Formula; Symmetry; System; experiment; Theory; Remark; Result
BeZn₃Se₄; R3m, #160; -; -; HSE06; -; "a-axis length 3.935 Å; c-axis length 38.70 Å; density 5.000 g/cm3; ⟨dNN⟩ 2.374 Å; closest atom–atom distance 2.217 Å"
LaAg₂Al₂; I4/mmm, #139; -; -; r²SCAN+D4; -; theoretical VBM–CBM gap 0.0 eV
YGaGe; P3m1; neutral Ga-on-Ge antisite, 24-atom cell; -; r²SCAN-L; -; average DOS within approximately ±0.4 eV of the Fermi level 0.203 states/eV per atom
MgSc₂InN; P4/mmm, #123; Sc_Mg×, 30-atom cell, from the pure elements; -; r²SCAN+D3(BJ)-ATM; -; formation energy -1.1 eV
Ti₇Co₆; R3̄m, #166; -; -; EAM (force field); doubtful: it relaxed to a cell whose proportions differ from the given one's by over 8%; volume per atom 14 Å³/atom
Ba₂As; -; (100)-oriented film, about 10 Å thick, with Ca for the outermost Ba; -; r²SCAN; -; theoretical VBM–CBM gap 0.0 eV
V₁₁Pt; Immm, #71; (001) slab, 6.2 Å film; -; PBEsol; -; surface energy σ 3.2 J m⁻²
FePt2Ni6; C2/m; (001) surface, 14.4 Å film; -; r²SCAN+rVV10; doubtful: it includes the strain energy of another functional's geometry; surface energy σ 2.7 J m⁻²
CoSi₄; I4/mmm, #139; Pd_Co, 1 in 5; -; N12; -; substitution energy E_sub 1.9 eV
In₅Ga₃Te₂Se₆; P1, #1; Cl_Se (site 3 of 6), 1 in 12; -; r²SCAN+D3(BJ); -; "a-axis length 4.021 Å; unit cell dimension b 8.768 Å; c-axis length 13.78 Å; average distance from the dopant site to its 3 nearest neighbors 2.666 Å; relative variation of the volume per atom 0.277 %"
VSe₅; Cmcm, #63; freestanding sheet, 2 layers; -; HSE06+D3(BJ); -; theoretical VBM–CBM gap 0.0 eV
Ti₂VO₅; C2/c, #15; Sn_Ti, 1 in 8; -; PBEsol; doubtful: it relaxed to a cell whose proportions differ from the given one's by over 8%; substitution energy E_sub 4.9 eV
layered lithium chromium oxide; R3̄m, #166; -; ordered moment = 2.68 μB (for Cr, neutron diffraction); WC; not the ground state; maximum site-projected spin moment 2.687 μ_B
Fe₂Co; P3̄m1, #164; -; -; PBEsol; -; "a-axis length 3.965 Å; c-axis length 4.855 Å; density 8.572 g/cm3; ⟨dNN⟩ 2.425 Å; closest atom–atom distance 2.424 Å"
MnAu₅Al; P4/mmm, #123; V_Mn×, 28-atom cell; -; r²SCAN; -; "average DOS within approximately ±0.4 eV of the Fermi level 0.297 states/eV per atom; spin polarization ratio near the Fermi energy -2.32 %; cell spin magnetic moment 4.728 μ_B; maximum site-projected spin moment 4.531 μ_B"
PtAgCu₂; P4/mmm, #123; Ni_Ag, 1 in 8; -; r²SCAN; -; average DOS within approximately ±0.4 eV of the Fermi level 0.440 states/eV per atom